perovskite KZnF3 (Pm-3m): calculated and measured properties

Transverse speed of sound. Experiment gives 3.121 km/s (perovskite, 295 K, Hill average of measured single-crystal constants, ultrasonic pulse). Calculations give 3.021 km/s with DFT-PBEsol, 3.14 km/s with DFT-r2SCAN, 2.945 km/s with DFT-PBE, 2.919 km/s with PET-OMat-S (machine-learned potential), 3.105 km/s with DFT (LDA), 2.998 km/s with WC and 3.002 km/s with PET-OMAD-S (machine-learned potential).

Poisson's ratio. Experiment gives 0.289 (perovskite, 295 K, Hill average of measured single-crystal constants, ultrasonic pulse). Calculations give 0.296 with HSEsol, 0.297 with r2SCAN+rVV10, 0.293 with PBE0, 0.302 with DFT-PBEsol, 0.292 with r2SCAN0, 0.297 with DFT-PBE, 0.296 with PET-OMAD-S (machine-learned potential), 0.295 with r2SCANh, 0.297 with PBE+D3, 0.302 with WC, 0.291 with vdW-DF-cx, 0.296 with B3LYP, 0.313 with DFT (LDA) and 0.296 with DFT-r2SCAN.

Shear modulus. Measurements give 39.2 GPa (Voigt average of measured elastic constants). Calculations give 32.42 GPa with PET-OMat-S (machine-learned potential), 37.6 GPa with PBE0, 35 GPa with PBE+D3, 37.2 GPa with revTPSS, 37 GPa with DFT-HSE06, 40.4 GPa with HSEsol, 41.7 GPa with SCAN, 37.1 GPa with vdW-DF-cx, 32.9 GPa with DFT-PBE, 36.64 GPa with DFT-PBEsol, 40 GPa with DFT-r2SCAN, 35.3 GPa with rVV10, 40.94 GPa with DFT (LDA) and 29.1 GPa with RPBE.